Calculated properties

CaMgPH in #166, -1% biaxial strain parallel to (11-20); r²SCAN; volume 18.3 Å³ per atom
BClBrI in P21/m; r2SCAN+D3(BJ); volume 32.8 Å³ per atom
Nb3C2 in #127; r2SCAN+SOC; volume 12.1 Å³ per atom
ZrTe2 in #166, [11-20] axis strained uniaxially by -1.2%; vdW-DF3-opt2; volume 30.8 Å³ per atom
AlB2-type NbB2 in P6/mmm, -0.8% biaxial strain in the (10-10) plane; HSE06; volume 9.0 Å³ per atom
B2 RuAl in #221; PET-OMAD-S (machine-learned potential); volume 13.2 Å³ per atom [experimental value: volume = 13.39 Å³/atom (diffraction)]
InSnSb in #186, [0001] axis strained uniaxially by +1.2%; PET-OMAD-S (machine-learned potential); volume 29.1 Å³ per atom
ordered AlAs0.5Sb0.5 in #160, [11-20] axis strained uniaxially by -0.5%; PET-MAD-S 1.6 (machine-learned potential); volume 26.1 Å³ per atom